Simulation summary

[DFT (r2SCAN)] MoMn2C (space group Pnma, No. 62): G = 98 GPa, modulus of elasticity = 248 GPa
[r2SCAN+U] La2CuCrO6 (space group P-1): net spin moment = 0.00 Bohr magnetons per atom
[r2SCAN+rVV10] TeS7 (space group P2_1, No. 4): formation energy = 0.03 eV/atom
[DFT (r2SCAN)] Ta2Re2OsIn (space group P-3m1, No. 164): volume = 16.3 Å^3/atom
[DFT (r2SCAN)] potassium aurate(III) (KAuO2) (space group Cmcm, No. 63): volume = 19.1 Å^3/atom; vs experimental value: KAuO2 (Pmmm): volume 15.75 Å³/atom (diffraction)
[DFT (PBEsol)] ordered FeGa0.25Al0.75 (space group Im-3m, No. 229): net spin moment = 0.34 Bohr magnetons per atom
[DFT (r2SCAN)] TaMo2N5 (space group Pca2_1, No. 29): computed minimum vertical gap between the valence and conduction bands = 0.59 eV
[r2SCAN+rVV10] Sn3Bi2 (space group R-3m, No. 166): mass per unit volume = 7.24 g cm⁻³, formation energy ΔE_cp relative to the most competing phases = 27 meV atom⁻¹, cohesive energy of the solid = 3.07 eV/atom, D(E_F) = 0.08 per eV per atom
[r2SCAN+U+rVV10] Cu2MoO4 (space group R-3): mass per unit volume = 4.99 g cm⁻³, formation energy ΔE_cp relative to the most competing phases = 69 meV atom⁻¹
[DFT (r2SCAN)] LaCo4Al (space group Cmmm, No. 65): magnetisation μ_0M computed with the r²SCAN functional = 0.00 T
[DFT-LDA] VPdAs (space group P-62m, No. 189): formation energy = -0.32 eV/atom
[RPBE against the same mixture relaxed again] CoPd3Ge2 (space group P-62m, No. 189), compare: mixture: RPBE reaction energy for formation from the competing phases = 58 meV atom⁻¹
[DD-r2SCANH] Al2O3 (space group P4/m): computed E_g = 8.83 eV; vs experimental value: Al2O3 (α (corundum), R-3c): band gap 9.0 eV (approximate value)
[DFT (r2SCAN)] copper sesquioxide (Cu2O3) (space group R-3c, No. 167): volume = 9.4 Å^3/atom
[r2SCAN+rVV10] Mg3WP4 (space group Pca21): net spin moment = 0.00 Bohr magnetons per atom
[r2SCAN+U] HoCdMnScO6 (space group P-1, No. 2): formation energy = -2.85 eV/atom
[hybrid DFT (HSE06)] lanthanum cobaltate (LaCoO3) (space group C2/c, No. 15): maximum magnetic moment on an individual atom = 3.02 μ_B, μ_0M = 0.41 T; vs experimental value: LaCoO3 (phase not stated): saturation moment per atom 0.14 μB (film, 10 K, epitaxially strained on LSAT(111))
[DFT (r2SCAN)] Ta5AuC4 (space group R-3m, No. 166): G = 137 GPa, modulus of elasticity = 352 GPa
[DFT (r2SCAN)] Ta5Mo2C5 (space group I4/mmm, No. 139), (110) slab: surface energy per unit area = 2.03 J m-2
[DFT (r2SCAN)] Ca2Y3Co5C5 (space group Pmmm): formation energy = -0.19 eV/atom
[DFT (r2SCAN)] Li2Hf2IrPtAlSn (space group R3m, No. 160), temperature: 300, doping: 20: Fermi surface complexity factor at room temperature for an electron concentration of 10²⁰ cm⁻³ = 4.2, best-to-worst-axis S²σ ratio at room temperature, at the electron concentration that maximises the best-axis S²σ = 2.9, p-type N_v*K* at room temperature and a carrier density of 10²⁰ cm⁻³ = 9.1, p-type PF_best/PF_worst at room temperature and the optimal doping for the best axis = 1.2
[DFT (r2SCAN)] TiPd3Si3 (space group Pm): mass per unit volume = 7.28 g cm⁻³, formation energy ΔE_cp relative to the most competing phases = 125 meV atom⁻¹, cohesive energy of the solid = 4.97 eV/atom, D(E_F) = 0.44 per eV per atom
[DFT (r2SCAN)] Ti2TaFe4Ru2Ge3 (space group I4/mmm, No. 139): G = 121 GPa, modulus of elasticity = 303 GPa
[DFT (r2SCAN)] LaF (space group P42/m): volume = 22.2 Å^3/atom